Simulation summary

Within QSGW with the vertex, cadmium indium sulfide (space group Fd-3m) (structure relaxed at the r²SCAN level) is found to have a calculated lowest direct bandgap of 2.68 eV. In experiments on CdIn2S4 (Fd-3m), the smallest direct gap is 2.62 eV (300 K, absorption).
cubic double perovskite barium magnesium tungstate was studied in rVV10, where its calculated lowest direct bandgap equals 2.87 eV.
Within DD-r2SCANH, olivine-type beryllium aluminate (structure relaxed at the r²SCAN level) is found to have a calculated lowest direct bandgap of 10.47 eV. As measured, it has a band gap of 9.0 eV (single crystal, 300 K, estimate from VUV reflection and luminescence excitation spectra).
RTP (rubidium titanyl phosphate) was studied in r2SCANh, where its calculated lowest direct bandgap equals 4.51 eV. In experiments on it, the optical gap is 3.35 eV (along b, polarized transmission).
CuF (space group F-43m) was studied in HSEsol, where its calculated lowest direct bandgap equals 0.28 eV.
TbMnO3 (space group Pnma) was studied in rev-vdW-DF2 (remark: 4f levels left out), where its calculated lowest direct bandgap equals 0.62 eV. In experiments on it, the smallest direct gap is 1.7 eV (single crystal, 295 K, ellipsometry).
Bi$_{7}$O$_{5}$F$_{11}$ (space group C2) (structure relaxed at the r²SCAN level) was studied in B3LYP (remark: it relaxed far from the starting structure), where its calculated lowest direct bandgap equals 5.71 eV. As measured, it has a band gap of 4.05 eV (UV-vis diffuse reflectance).
chalcopyrite copper iron sulfide was studied in HSEsol, where its calculated lowest direct bandgap equals 1.66 eV. Experiment gives CuFeS2 (I-42d) a smallest direct gap of 0.76 eV (film, spectroscopic ellipsometry).